DFT results

Li (space group Im-3m) was studied in vdW-DF2, where its lattice constant a equals 3.393 Å. As measured, it has a = 3.509 Å (bcc, 293 K). phenacite-type germanium(IV) nitride was studied in HSE06 hybrid DFT, where its lattice constant a equals 8.035 Å and its c lattice constant equals 3.079 Å. As measured, Ge3N4 (P63/m) has a = 8.032 Å (powder diffraction). Within MS2, C15 YIr2 (space group Fd-3m) is found to have a lattice constant a of 7.500 Å. Experiment gives it a = 7.5 Å (diffraction). Within HSE06 hybrid DFT, the Y-Ni-Al compound YNiAl2 (space group Cmcm, no. 63) is found to have a lattice constant a of 4.009 Å, a cell parameter along the b axis of 10.325 Å and a c lattice constant of 6.841 Å. Within DFT-LDA, L12 AuCu3 is found to have a lattice constant a of 3.671 Å. When it is measured, a = 3.76 Å (AuCu3 type (L1_2)). Ba4Cu3Ge20 (space group Pm-3n) was studied in r2SCAN meta-GGA, where its lattice constant a equals 10.688 Å. As measured, Ba4Cu3Ge20 (Pm-3n) has a = 10.676 Å (diffraction). Within r2SCAN meta-GGA, the Sc-Al compound Sc2Al (space group P63/mmc, no. 194) is found to have a lattice constant a of 4.891 Å and a c lattice constant of 6.167 Å. Measurements on Sc2Al (P63/mmc) find a = 4.888, c = 6.166 Å (Ni2In type, powder, X-ray diffraction). Within HSE06 hybrid DFT, PbCl2-type thorium(IV) sulfide is found to have a lattice constant a of 7.256 Å, a cell parameter along the b axis of 4.284 Å and a c lattice constant of 8.607 Å. In experiments on it, a = 7.267, b = 4.273, c = 8.615 Å (diffraction, on the paper's own axes).